When ordered Hf0.5Ti1.5Sn (P-3m1) (P-3m1 configuration, 43% heteroatomic pairs) is calculated with rSCAN (remark: doubtful: it includes the strain energy of another functional's geometry), the E − E(P-6m2 ordering) is -5.936 meV atom⁻¹.
When Li2CaAg2P2 (R-3m) (biaxially strained by -2.4% in the (10-10) plane) is calculated with M11-L, the computed band gap E_g is 0.31 eV.
We ran r2SCAN on HfV6P4 (P-6m2) and found that its density of states N(E) averaged over approximately E_F ± 0.4 eV is 0.789 states/eV per atom, its arithmetic mean of the Voigt and Reuss shear moduli is 73.61 GPa, its VRH Young's modulus is 197.1 GPa, its c11 is 302.6 GPa, its c12 is 191.9 GPa and its c13 is 140.4 GPa.
When Ti2Al3Co3 (R-3m) is calculated with PBEsol, the bulk modulus B_0 is 156 GPa.
We ran N12 on BaHg4Sb2 (C2/m) and found that its enthalpy of formation is -0.22 eV per atom.
When zinc diarsenide (P-3m1) is calculated with r2SCAN+D4, the computed band gap E_g is 0.00 eV. Experiment gives ZnAs2 (P21/c) a band gap of 0.9 eV (298 K).
When Ga3Ge2 (R-3m) (on the lattice of Ga3Sn2) is calculated with r2SCAN-L, the density of states N(E) averaged over approximately E_F ± 0.2 eV is 0.508 states/eV per atom.
We ran LDA on VMnCoNi (Pmmm) and found that its enthalpy of formation is -0.20 eV per atom.
We ran PBEsol on PbVO3 (P2_1/m) and found that its magnetization M is 0.20 μB/atom.
We ran r2SCAN on CoAgInSb (P2/m) and found that its theoretical density is 8.486 g/cm3, its mean nearest-neighbour distance is 2.635 Å, its unit-cell parameter a is 5.349 Å, its lattice parameter b is 4.033 Å, its c-axis lattice parameter is 7.332 Å and its lattice angle β of the conventional cell is 93.44 deg.
When In8Al2P8BiSb (Pm) (-2% biaxial strain in the (010) plane) is calculated with vdW-DF2, the V/N is 28.8 Å³ per atom.
We ran MVS on CsNbS2 (P-6m2) and found that its reciprocal of the direction-averaged inverse hole effective mass is 0.461 m₀.
When TiGe (P213) is calculated with PBEsol, the density of states N(E) averaged over approximately E_F ± 0.2 eV is 0.972 states/eV per atom.
When TiGeO4 (Cmmm) is calculated with PBE0, the computed band gap E_g is 3.51 eV.
When HfSc2Ga4 (Immm) (at the lattice parameters of HfTi2Ga4) is calculated with PBEsol, the mean nearest-neighbour distance is 2.570 Å and the mean distance between the scandium site and the 7 closest atoms is 2.746 Å.
When Ti2FeIr (P4/mmm) is calculated with mBEEF, the V/N is 13.8 Å³ per atom.
We ran r2SCAN0 on YGaN2 (R-3m) and found that its computed direct gap E_g,dir is 4.297 eV.
When BeNa2GeS4 (I-4) is calculated with PBEsol, the absorption edge at α = 10 μm⁻¹ is 3.352 eV, the 589 nm reflectivity is 19.13 %, the refractive index at 589 nm is 2.555, the extinction coefficient k at 589 nm is 0.000, the refractive index at 193 nm is 2.469 and the extinction coefficient k at 193 nm is 2.015.
We ran HSE06 on CuZnHgBSe4 (I-4) and found that its computed direct gap E_g,dir is 1.322 eV and its reciprocal of the direction-averaged inverse hole effective mass is 0.279 m₀.
We ran PET-OMat-S+D3(BJ) (machine-learned potential) on orpiment (arsenic(III) sulfide) (biaxially strained by +2% in the (010) plane) and found that its V/N is 22.9 Å³ per atom. As measured, unstrained As2S3 (P21/c) has a volume of 23.14 Å³/atom (diffraction).
We ran B1WC on magnesium antimonate (P-42_1m) and found that its computed direct gap E_g,dir is 1.599 eV. When MgSb2O6 (P42/mnm) is measured, the optical gap is 4.3 eV (powder, optical).
When SiH2Br2 (C2/c) (under 4 GPa pressure) is calculated with HISS (remark: doubtful), the conduction-band effective mass is 0.46 m₀.
When Li2HgGeS2Se2 (Fmm2) (+1% biaxial strain in the (001) plane) is calculated with GW (G0W0@HSE06), the computed direct gap E_g,dir is 2.734 eV.
When BaCaPb (P4/nmm) is calculated with HISS, the softest optical mode frequency at q = 0 (negative if unstable) is 48.23 cm-1.